Calculated properties

compound, symmetry, system, theory, remark, result
orthorhombic Tl2BeCl4, "Pnma, No. 62", -, r²SCAN+rVV10, -, net magnetic moment μ 0.00 Bohr magnetons per atom
monoclinic Bi3SbTe6, "P2_1/m, No. 11", -, r²SCAN+D4, -, barrier height for layer gliding 21.46 meV/Å²; sliding energy barrier (higher value if there are two interlayer gaps) 21.46 meV/Å²
LiNbO3-type magnesium metastannate, -, -, G0W0@r²SCAN, -, "calculated direct–fundamental quasiparticle gap difference (G₀W₀, electron–hole interaction neglected) 0.12 eV"
L12 ScIr3, -, -, DFT-r2SCAN, -, shear elastic modulus 121 GPa; Young modulus 316 GPa
trigonal SrPtTeO6, "P312, No. 149", -, r²SCANh, -, calculated minimum direct band gap 3.82 eV; calculated energy gap including spin-orbit interaction 3.62 eV; ρ 6.62 g cm⁻³; formation energy with respect to competing phases -58 meV per atom
C40 NbSi2, P6222, (21-31) surface, DFT (LDA), -, E_surf 2.44 J/m2
monoclinic Ga3AsTe2Se, "Cm, No. 8", -, r²SCAN+rVV10, -, shear elastic modulus 27 GPa; Young modulus 67 GPa
Pd2BiTe, P-6m2, -, RPBE, on (11−22), RPBE electric double-layer capacitance 15.3 μF/cm²; zero-charge potential calculated with the RPBE functional -0.45 V
orthorhombic SrAl2Se4, "Cccm, No. 66", -, DFT-r2SCAN, -, V/N 27.1 Å³ per atom
B20 rhodium monosilicide(100) surface, "P2_13, No. 198", -, "BEEF-vdW, on RPBE's structures", -, energy of adsorption Ead of hydrogen at the BEEF-vdW level 0.19 eV; adsorption energy ΔE_ads of CO calculated with the BEEF-vdW functional -1.23 eV; BEEF-vdW adsorption energy difference E_ads(H) − E_ads(CO) 1.42 eV
tetragonal ThSbSe, "P4/nmm, No. 129", -, DFT-r2SCAN, -, V/N 26.9 Å³ per atom
MgCdTeS, P3m1, -, DFT-HSE06, -, calculated minimum direct band gap 1.67 eV; calculated energy gap including spin-orbit interaction 1.37 eV; ρ 4.26 g cm⁻³; formation energy with respect to competing phases 135 meV per atom
monoclinic ZrAl31Bi16Sb16, "C2, No. 5", -, r²SCAN+rVV10, -, shear elastic modulus 23 GPa; Young modulus 59 GPa
tetragonal ThIr2Si2(103) surface, "P4/nmm, No. 129", -, DFT-r2SCAN, -, electron work function 4.12 eV
Lu3AlO6, R-3, pH: 7, "a Pourbaix diagram (r²SCAN, with tabulated energies of ions and oxides)", -, "aqueous decomposition free energy ΔG_pbx at 1.23 V and pH 7 0.15 eV per atom; fraction of non-O, non-H atoms dissolved or released as gas at pH 7 and 1.23 V 75 %; volume ratio of oxygen-containing solid products to the parent phase at pH 7 and 1.23 V 0.4"
orthorhombic Sc5As3, "Pnma, No. 62", -, r²SCAN+rVV10, -, K0 94 GPa